DFT results

Q: What does DFT (r2SCAN) give for monoclinic Li$_3$CdGeP$_3$ (Cc, #9)?
A: The net moment is 0.00 μB per atom.

Q: What does DFT (r2SCAN) give for Sr2AuScO4 (Pbcn)?
A: The density is 6.01 g/cm³, the energy above competing phases is 43 meV/atom and the cohesive energy is 5.54 eV/atom.

Q: What does r²SCAN+D4 give for triclinic C$_{12}$H$_{11}$BNF$_3$ (P1, #1)?
A: The energy of formation is -0.19 eV per atom.

Q: What does DFT (r2SCAN) give for Nd2Cd6O9 (P-31m) (remark: 4f moments left out)?
A: The net moment is 0.00 μB per atom.

Q: What does DFT (r2SCAN) give for the (01$\bar{1}$1) surface of trigonal In$_2$S (P$\bar{3}$m1, #164)?
A: The surface energy is 0.22 J/m².

Q: What does Meep, on r²SCAN with the gap of HSE06 give for cubic BaSrMgMoO$_6$ (F$\bar{4}$3m, #216)?
A: The wire-grid extinction ratio at 248 nm is 32.8 dB and the wire-grid transmittance at 248 nm is 45 %.

Task: estimate the r²SCAN+rVV10 result for Cd2In6Sn2AsP9 (P2).
Answer: density 4.88 g/cm³, energy above competing phases 9 meV/atom and cohesive energy 3.29 eV/atom

Task: estimate the hybrid DFT (HSE06) result for orthorhombic Ga$_2$SbAs (Pmn2$_1$, #31).
Answer: calculated band gap 0.78 eV
In experiments on GaAs0.5Sb0.5 (alloy, F-43m), the band gap is 0.81 eV.

Task: estimate the DFT (r2SCAN) result for rhombohedral Th$_2$Mn$_6$NiPtP$_{24}$ (R$\bar{3}$, #148).
Answer: energy of formation -0.55 eV per atom

Task: estimate the HSE06+D3 result for orthorhombic Sr$_3$Cu$_2$O$_6$ (Cmmm, #65).
Answer: net moment 0.00 μB per atom

Q: What does DFT (r2SCAN) give for orthorhombic BeB$_2$CN$_4$ (Pmn2$_1$, #31)?
A: The bulk modulus is 360 GPa.

Task: estimate the DFT (r2SCAN) result for rhombohedral ScZrN$_2$ (R$\bar{3}$m, #166) (spin-orbit: if heavy).
Answer: phonon-limited resistivity at 300 K along the best direction 12.97 μΩ cm, ratio of the highest to the lowest resistivity by direction 1.08, phonon-limited resistivity at 77 K by Ziman's formula in r2SCAN, with any correction for spin-orbit coupling 0.72 μΩ cm, rise of the phonon-limited resistivity with temperature at 300 K in r2SCAN, with any correction for spin-orbit coupling 0.476 % per K, Drude lifetime of the electrons at 300 K in r2SCAN, with any correction for spin-orbit coupling 8.6 fs and plasma energy in r2SCAN, with any correction for spin-orbit coupling 6.55 eV

Q: What does G₀W₀@r²SCAN give for orthorhombic TiTaCS$_2$ (Pnma, #62) (start: r²SCAN)?
A: The lifetime of electrons at 2 eV by G0W0 is 6.1 fs, the inelastic mean free path of electrons at 2 eV by G0W0 is 1.5 nm, the lifetime of holes at 2 eV by G0W0 is 9.3 fs, the inelastic mean free path of holes at 2 eV by G0W0 is 2.9 nm and the inelastic mean free path of electrons at 5 eV by G0W0 is 0.4 nm.

Task: estimate the hybrid DFT (HSE06) result for tetragonal Rb$_2$Mg$_6$O$_7$ (P4$_2$/mnm, #136).
Answer: energy of formation -2.16 eV per atom

Task: estimate the DFT (r2SCAN) result for UTaC2 (R-3m).
Answer: density 14.21 g/cm³, energy above competing phases -78 meV/atom, cohesive energy 7.76 eV/atom and states at Fermi level 0.70 per eV per atom

Q: What does DFT (r2SCAN) give for monoclinic CaHf$_2$O$_5$ (P2$_1$/c, #14)?
A: The volume is 11.1 Å³ per atom.

Task: estimate the DD-r²SCANH result for Tm2O3 (R-3c) (remark: 4f levels left out).
Answer: calculated band gap 7.29 eV
Measurements on Tm2O3 (Ia-3) find a band gap of 5.4 eV (optical edge).

Task: estimate the Boltzmann equation in PET-MAD, on a structure that the potential relaxed and DFT didn't result for CuHg2GaTe4 (I-42m) (temperature: 300).
Answer: mean lattice thermal conductivity at 300 K by the Boltzmann equation in a learned potential 1.52 W/(m K), lattice thermal conductivity in its best direction at 300 K by the Boltzmann equation in a learned potential 1.73 W/(m K), lattice thermal conductivity in its worst direction at 300 K by the Boltzmann equation in a learned potential 1.12 W/(m K), ratio of the best direction's lattice thermal conductivity to the worst's at 300 K by the Boltzmann equation in a learned potential 1.54, mean lattice thermal conductivity with one isotope of each element at 300 K by the Boltzmann equation in a learned potential 1.53 W/(m K) and mean width of the phonons, as a share of their frequency, at 300 K by the Boltzmann equation in a learned potential 3.88 %

Task: estimate the HSE06 with spin-orbit coupling where it matters result for orthorhombic Sr$_2$CdP$_2$ (Cmc2$_1$, #36) (carriers: both).
Answer: mean electron mass 0.20 electron masses

Q: What does Ziman's formula (on r²SCAN's electron-phonon coupling, with PBEsol's spin-orbit correction) give for tetragonal La$_3$Th$_2$As$_5$ (I4/mmm, #139) (spin-orbit: if heavy)?
A: The rise of the phonon-limited resistivity with temperature at 300 K in r2SCAN, with any correction for spin-orbit coupling is 0.355 % per K.

Task: estimate the r²SCAN+rVV10 result for the (001) surface of tetragonal Ag$_2$WSe$_4$ (I$\bar{4}$2m, #121).
Answer: surface energy 0.17 J/m²

Q: What does r²SCAN+rVV10 give for the (110) surface of orthorhombic IrTe$_3$ (Pca2$_1$, #29)?
A: The work function is 4.81 eV.

Q: What does DFT-PBEsol give for cubic Cs$_2$InSnF$_6$ (Fm$\bar{3}$m, #225)?
A: The bulk modulus is 51 GPa.

Task: estimate the HSE06+D3 result for WS2 (P63/mmc).
Answer: calculated least direct gap 2.40 eV and density 8.19 g/cm³
Experiment gives it a smallest direct gap of 1.97 eV (spectroscopic ellipsometry) and a density of 7.7325 g/cm³ (tungstenite, X-ray).

Q: What does DFT (r2SCAN) give for trigonal Mg$_2$AgB$_3$ (P$\bar{3}$m1, #164)?
A: The logarithmic mean energy of the phonons that couple in r2SCAN is 51.0 meV, the London penetration depth without defects in r2SCAN is 48 nm, the coherence length without defects in r2SCAN is 206 nm, the spread of the superconducting gap over the Fermi surface in r2SCAN is 256 % and the product of λ and the phonons' mean square energy in r2SCAN is 2035 meV².

Task: estimate the DFT (r2SCAN) result for MgZnSi2As4 (I-4).
Answer: energy of formation -0.34 eV per atom

Task: estimate the DFT (r2SCAN) result for monoclinic KCaVO$_4$ (P2$_1$/c, #14) (temperature: 300).
Answer: lattice thermal conductivity in its best direction at 300 K by the Boltzmann equation in r2SCAN 1.12 W/(m K), mean lattice thermal conductivity with one isotope of each element at 300 K by the Boltzmann equation in r2SCAN 0.90 W/(m K), share of the heat-carrying phonons' scattering that is by four-phonon collisions at 300 K by the Boltzmann equation in r2SCAN 25.2 %, free path beyond which half of the heat is carried at 300 K by the Boltzmann equation in r2SCAN 4.0 nm, lattice thermal conductivity along a at 300 K by the Boltzmann equation in r2SCAN 1.12 W/(m K) and lattice thermal conductivity along b at 300 K by the Boltzmann equation in r2SCAN 0.73 W/(m K)

Q: What does DFT (r2SCAN) give for KBa3Zr2Nb2O12 (P-4m2)?
A: The shear modulus is 101 GPa and the Young's modulus is 255 GPa.

Task: estimate the r²SCAN+U result for rhombohedral FeAu$_2$CrO$_4$ (R$\bar{3}$m, #166) (remark: the magnetic order is undecided).
Answer: net moment 0.38 μB per atom

Q: What does r²SCAN+U give for infinite-layer SrFeO$_2$ (temperature: 300, grain: 50) (remark: without scattering by spins)?
A: The lattice thermal conductivity in its best direction at 300 K by the Boltzmann equation in r2SCAN+U is 8.56 W/(m K), the mean lattice thermal conductivity with one isotope of each element at 300 K by the Boltzmann equation in r2SCAN+U is 7.34 W/(m K), the lattice thermal conductivity along a at 300 K by the Boltzmann equation in r2SCAN+U is 8.56 W/(m K), the lattice thermal conductivity along b at 300 K by the Boltzmann equation in r2SCAN+U is 8.56 W/(m K) and the lattice thermal conductivity along c at 300 K by the Boltzmann equation in r2SCAN+U is 4.82 W/(m K).

Task: estimate the Boltzmann equation in PET-OMat, on a structure that the potential relaxed and DFT didn't result for rhombohedral GdCuO$_2$ (R$\bar{3}$m, #166) (temperature: 300).
Answer: mean width of the phonons, as a share of their frequency, at 300 K by the Boltzmann equation in a learned potential 2.97 %, share of the lattice thermal conductivity that is tunnelling between modes at 300 K by the Boltzmann equation in a learned potential 0.83 %, share of the heat-carrying phonons' scattering that is by four-phonon collisions at 300 K by the Boltzmann equation in a learned potential 17.0 % and free path beyond which half of the heat is carried at 300 K by the Boltzmann equation in a learned potential 138.4 nm

Task: estimate the hybrid DFT (HSE06) result for monoclinic In$_5$Ta$_5$O$_4$(CN$_2$)F$_{20}$ (Pm, #6) (no spin).
Answer: calculated band gap 4.24 eV